Computed values

Q: What does PET-OMAD-S (machine-learned potential) give for bismuth trioxide (Bi2O3) (space group P-3m1) (at 3 GPa)?
A: The volume per atom is 14.8 Å³/atom.
Measurements on Bi2O3 (P-421c) at ambient pressure find a volume of 16.91 Å³/atom (diffraction).

Task: estimate the LDA result for Bi5AsSe3Te3 (space group P3m1) (remark: doubtful: the gap is so narrow that the bands may be inverted).
Answer: CBM effective mass 0.32 m0